formula & space group & system & lab value & method & remark & theoretical band gap [eV] \\
\hline
zincblende zinc selenide & #216 & +1% biaxial strain in the (001) plane & unstrained ZnSe (F-43m): band gap 2.8 eV (bulk) & r²SCAN & - & 1.8 \\
Sr2NH & R-3m & -1.2% uniaxial strain along [11-20] & - & PBE & - & 1.8 \\
CaGa2 & P63/mmc & - & - & PBEsol & - & 0.0 \\
α-calcium fluoride & - & at 20 GPa & CaF2 (Fm-3m) at ambient pressure: band gap 12.2 eV & PBEsol & - & 8.2 \\
ordered ZnS0.5Te0.5 & #160 & +2.25% biaxial strain in the (0001) plane, other dimensions held & unstrained ZnS0.5Te0.5 (alloy): band gap 2.36 eV & PBEsol & - & 0.3 \\
calcium chloride (CaCl2) & #225 & - & CaCl2 (Pnnm): band gap 10.5 eV (single crystal, XPS and quantum yield) & HSE06@PBE & - & 6.4 \\
half-Heusler ScNiSb & #216 & +2.4% uniaxial strain along [001] & unstrained ScNiSb (F-43m): band gap 0.38 eV (Arrhenius fit of resistivity) & HSE06 & - & 0.3 \\
α-zirconium & - & +2.4% uniaxial strain along [11-20] & unstrained Zr (P63/mmc): band gap 0 eV (a metal, no gap) & PBEsol & - & 0.0 \\
AlBN2 & #160 & +1.6% biaxial strain in the (0001) plane & - & PBEsol & - & 3.1 \\
V2MoB6 & R-3m & - & - & PBEsol & - & 0.0 \\
RbO3Br & #160 & - & - & BLYP & doubtful: it relaxed to a cell whose proportions differ from the given one's by over 8% & 3.5 \\
PbNb2O6 & P-31m & - & - & r²SCAN & - & 2.3 \\
diamond (carbon) & - & -1.6% biaxial strain in the (001) plane & unstrained C (diamond, Fd-3m): band gap 5.4 eV (300 K) & PBE0@PBE & - & 5.7 \\
CaPd2Si2 & #139 & on the lattice of CaNi2Si2 & - & r²SCAN & - & 0.0 \\
chalcopyrite copper gallium sulfide & - & - & band gap 2.44 eV (chalcopyrite) & PBEsol & - & 0.8 \\
NaNCO & #160 & - & - & PBE0@PBE & - & 6.7 \\
zincblende boron nitride & - & -3% uniaxial strain along [110], other dimensions held & unstrained BN (zincblende, F-43m): band gap 6.4 eV (300 K, indirect) & LDA & - & 4.2 \\
TiPtSi & #216 & on the lattice of HfPtSi & - & HSE06 & - & 1.6 \\
HfSiC2 & P3m1 & - & - & HSE06 & - & 1.9 \\
Cd2SSe & P-4m2 & +2% uniaxial strain along [001], other dimensions held & - & HSE06@PBE & - & 1.6 \\
HfPtSi & #216 & +1.2% biaxial strain in the (001) plane & - & HSE06@PBE & - & 1.4 \\
zincblende gallium phosphide & - & - & band gap 2.35 eV (sphalerite, 298 K) & GW (G0W0 from PBE) & - & 2.1 \\
cubic barium fluoride & - & at 8 GPa & BaF2 (Fm-3m) at ambient pressure: band gap 10.5 eV & HSE06@PBE & - & 9.3 \\
ordered Cd0.5Hg0.5S & #156 & - & - & PBEsol & doubtful: the gap is so narrow that the bands may be crossed or inverted & 0.1 \\
zincblende tin carbide & - & - & - & GW (G0W0 from PBE) & - & 1.3 \\
MgHgSe2 & P-4m2 & on the lattice of MgCdSe2 & - & HSE06@PBE & - & 1.5 \\
rutile SnO2 & P42/mnm & +0.5% uniaxial strain along [001] & unstrained SnO2 (P42/mnm): band gap 3.5 eV (approximate) & HSE06@PBE & - & 2.7 \\
YScAlN3 & #156 & - & - & PBE+SOC & - & 0.3 \\
Y2LuB6 & R-3m & - & - & PBEsol & - & 0.0 \\
ScInAlN3 & #156 & - & - & GW (G0W0 from PBEsol) & - & 3.0 \\